crystal	symmetry	system	functional	remark	result	measured
ZrNbWAl9	Fmm2, #42	-	r²SCAN	-	volume 15.9 Å³ per atom	-
1T-HfS2	P-3m1	-0.75% biaxial strain in the (0001) plane	r2SCAN+D3(BJ)	without LO-TO splitting	highest Γ-point phonon frequency 343 cm⁻¹	unstrained HfS2 (1T, P-3m1): highest zone-centre phonon = 337.4 cm⁻¹ (single crystal, 300 K, Raman scattering)
PdAl2	P-62m, #189	-	r²SCAN	without LO-TO splitting	highest Γ-point phonon frequency 365 cm⁻¹	-
InAl3N4	R3m, #160	+1.2% biaxial strain in the (0001) plane	GGA-PBEsol	-	volume 11.9 Å³ per atom	-
Nb4ZnC2S	P-6m2, #187	-	r2SCAN+SOC	-	formation energy from the elements -0.72 eV/atom	-
InAl4SbAs4	R3m, #160	-0.5% biaxial strain in the (11-20) plane	GGA-PBEsol	-	minimum optical phonon frequency ω_min at the Γ point (imaginary modes negative) 36.15 cm⁻¹	-
Y4CuZn2Al	R-3m	-	r²SCAN	-	phonon-induced electrical resistivity parallel to the basal plane at 300 K 55.10 micro-ohm cm; ρ_ph(300 K) along c 55.68 micro-ohm cm; electron-phonon coupling constant λ 0.561; conduction-electron mean free path at 300 K 3.021 nm	-
In2Al3GaAs4P2	Cm, #8	-	HSE	-	lattice parameter a 21.20 Å; length of lattice vector b 4.063 Å; lattice parameter c 7.034 Å; theoretical density 4.310 g/cm^3; mean NN distance 2.467 Å; β angle of the conventional unit cell 109.4 °	-
Rb2PdO2	Cmc21, #36	-	r²SCAN	-	volume 18.4 Å³ per atom	-
K2Na2MgZn3P4	Fmm2, #42	+3% uniaxial strain along [100], other dimensions held	DD-RSH-CAM	-	calculated direct band gap 1.707 eV	-
Cs3Rb2AgSb2	R-3m, #166	-	r²SCAN	-	formation energy from the elements -0.54 eV/atom	-
BiSb3S4Te2	Cm, #8	-	r2SCAN+D3(BJ)	-	mean Te–neighbor distance (3 nearest neighbors) 2.943 Å	-
Cr2MoFe	Fm-3m, #225	on the lattice of V2MoFe	r²SCAN	doubtful	mean NN distance 2.556 Å; average nearest-neighbor distance at the 8-coordinate Cr site 2.556 Å	-
Sr2La2O2Te3	C2/m, #12	-	MS0	-	reciprocal of the direction-averaged inverse hole effective mass 0.426 m_e	-
Ba2SeS	P4/mmm, #123	-	MS2	-	calculated energy gap 2.39 eV	-
HP-clinoenstatite MgSiO3	-	-2.25% biaxial strain in the (001) plane	HSE	-	lattice parameter a 9.214 Å; length of lattice vector b 8.654 Å; lattice parameter c 5.025 Å; theoretical density 3.398 g/cm^3; mean NN distance 1.691 Å; shortest bond length from O to its first coordination sphere 1.580 Å	unstrained MgSiO3 (enstatite, Pbca): density = 3.2 g/cm³ (approximate value)
Al3Au4Sn	Im-3m, #229	-	OFR2	-	density of states within about 0.2 eV of the Fermi energy 0.403 states/eV per atom	-
Hf3Ru2Ni	P4/mmm, #123	-	r²SCAN	-	minimum optical phonon frequency ω_min at the Γ point (imaginary modes negative) 72.73 cm⁻¹	-
Pb3HgSe2Te2	R3m, #160	-	DFT-LDA	-	minimum optical phonon frequency ω_min at the Γ point (imaginary modes negative) 39.14 cm⁻¹	-
AuInSe2	P1	-	PET-OMAD-S (machine-learned potential)	-	bulk modulus B_0 27 GPa	-
CoCd2O3	Cc	-	r²SCAN	not the ground state	formation energy from the elements -1.13 eV/atom	-
La4Cu2LiZnSi4	Imm2, #44	-	SevenNet-l3i5 (machine-learned potential)	-	bulk modulus B_0 77 GPa	-
CdHg3Te3Se	Cm, #8	-	DFT-LDA	-	volume 32.3 Å³ per atom	-
CdMg2STe2	C222, #21	-	PBEsol+D3	-	calculated energy gap 0.55 eV	-
PdCu7	Fm-3m, #225	-	PET-OMat-S (machine-learned potential)	-	minimum optical phonon frequency ω_min at the Γ point (imaginary modes negative) 98.15 cm⁻¹	-
ZrNb2C2	R-3m, #166	-	MACE-MPA-0 (machine-learned potential)	without LO-TO splitting	highest Γ-point phonon frequency 564 cm⁻¹	-
Sc3Ga4Si2	P-62m, #189	-	GGA-PBEsol	-	bulk modulus B_0 94 GPa	-
Ti3Zn2Si	P4/mmm, #123	-	HSE	without LO-TO splitting	highest Γ-point phonon frequency 372 cm⁻¹	-
CaYCuGa	F-43m, #216	-	HSE	-	minimum optical phonon frequency ω_min at the Γ point (imaginary modes negative) 71.62 cm⁻¹	-
Ca2VAsO7	Cm, #8	+0.5% uniaxial strain along [100]	r²SCAN	-	total (electronic + ionic) dielectric constant 8.3	-
MgLaZn	P-62m	-	vdW-DF-cx	-	formation energy from the elements -0.25 eV/atom	-
RbY2TlTe4	P-6m2, #187	-	GGA-PBEsol	without LO-TO splitting	highest Γ-point phonon frequency 190 cm⁻¹	-